DFT results

Mo1 Si6 W2 [C222] ((100) in-plane biaxial strain of -1.2%) was studied in HSE06, where its calculated smallest valence-to-conduction band gap at the same k-point equals 1.015 eV.
In the lab, unstrained B1 Be2 F2 K1 O3 (R32) shows an optical gap of 8.43 eV (UV absorption edge). Within PBEsol, B1 Be2 F2 K1 O3 [R32] (+1.6% [11-20] uniaxial strain, lateral dimensions fixed) is found to have a calculated smallest valence-to-conduction band gap at the same k-point of 6.126 eV.
K6TaNbSe16 [C2] (+1% biaxial strain in the (001) plane) was studied in HSE06@PBE, where its calculated smallest valence-to-conduction band gap at the same k-point equals 1.827 eV.
F4 K1 Mg1 Na1 [I4mm] ((001) in-plane biaxial strain of -2.4%) was studied in HSE06@PBE, where its calculated smallest valence-to-conduction band gap at the same k-point equals 8.690 eV.
Within HSE06@PBE, beta-NaS is found to have a calculated smallest valence-to-conduction band gap at the same k-point of 2.352 eV.
Ca1 Se2 [I4/mmm] (+3% strain applied along the [001] axis) was studied in r2SCAN+rVV10, where its calculated smallest valence-to-conduction band gap at the same k-point equals 0.833 eV.
Measurements on CsH (Fm-3m) find a band gap of 4.4 eV (at zero pressure). rock-salt CsH was studied in HSE06@PBE, where its calculated smallest valence-to-conduction band gap at the same k-point equals 3.162 eV.
Zn2Cd2SSeTe2 [Pmm2] was studied in PBE, where its calculated smallest valence-to-conduction band gap at the same k-point equals 0.439 eV.
SnNCl [P3m1] (-3% uniaxial strain along [1-100], other dimensions held) was studied in HSE06@PBE, where its calculated smallest valence-to-conduction band gap at the same k-point equals 2.225 eV.
Within vdW-DF-C09, Hf3 S8 Zr1 [C2/m] ((100) in-plane biaxial strain of +3%) is found to have a calculated smallest valence-to-conduction band gap at the same k-point of 0.839 eV.
Within vdW-DF, Ba2 Hf1 O6 Zr1 [P4/mmm] is found to have a calculated smallest valence-to-conduction band gap at the same k-point of 3.505 eV.
Ge2 Sc2 Se5 [P-3m1] (cell parameters taken from Ge2Ga2Se5) was studied in rev-vdW-DF2, where its calculated smallest valence-to-conduction band gap at the same k-point equals 0.769 eV.
Ge1 Mg2 O6 Si1 [R3] ((0001) in-plane biaxial strain of +1%) was studied in GW (G0W0 from PBE), where its calculated smallest valence-to-conduction band gap at the same k-point equals 6.941 eV.
Al2 Bi1 Lu1 O6 [Fm-3m] was studied in PBE0@PBE, where its calculated smallest valence-to-conduction band gap at the same k-point equals 4.732 eV.
Within HSE06+D3(BJ), Mg4As2O9 [P-3c1] is found to have a calculated smallest valence-to-conduction band gap at the same k-point of 4.936 eV.
InGa3Se3S [P3m1] (at 4 GPa) was studied in PBE+D3(BJ), where its calculated smallest valence-to-conduction band gap at the same k-point equals 0.780 eV.